[r2SCAN meta-GGA] ScBi3Ru2O9 (C2/m): density of electronic states g(E) within roughly 0.4 eV on either side of the Fermi level = 0.282 states/eV per atom, spin polarization near the Fermi level = -71.08 %, highest spin moment of any atom = 0.872 Bohr magnetons
[DFT (PBEsol)] Co5Ta (#65), non-spin-polarized: density of electronic states g(E) within roughly 0.4 eV on either side of the Fermi level = 1.614 states/eV per atom, E − E(FM start) = 41.10 meV per Co atom
[optPBE-vdW] D024 Pt3Ti (#194), strained +3.38% in shear between [0001] and [11-20]: density of electronic states g(E) within roughly 0.4 eV on either side of the Fermi level = 0.603 states/eV per atom
[DFT (PBEsol)] PtSnSr (#198), constrained to the SrPtGe lattice: density of electronic states g(E) within roughly 0.4 eV on either side of the Fermi level = 0.372 states/eV per atom
[SCAN] As4Nb3Ta (#11), external pressure of 3 GPa: density of electronic states g(E) within roughly 0.4 eV on either side of the Fermi level = 0.418 states/eV per atom
[DFT (PBEsol)] PdPtZr10 (#12): density of electronic states g(E) within roughly 0.4 eV on either side of the Fermi level = 1.177 states/eV per atom
[r2SCAN meta-GGA] C8Si6TaV (#6), uniaxial [100] strain of +3%, laterally clamped: density of electronic states g(E) within roughly 0.4 eV on either side of the Fermi level = 0.189 states/eV per atom, spin polarization near the Fermi level = 8.98 %, highest spin moment of any atom = 0.932 Bohr magnetons, energy relative to the unstrained structure = 13.51 meV per atom, uniaxial stress (tension positive) = 12.79 GPa
[v2-sregTM] As2U (#62): density of electronic states g(E) within roughly 0.4 eV on either side of the Fermi level = 1.005 states/eV per atom, spin polarization near the Fermi level = 80.50 %, highest spin moment of any atom = 1.970 Bohr magnetons [measured: As2U (P4/nmm): ordered moment 1.61 μB (for U, give or take 0.11, by neutron diffraction)]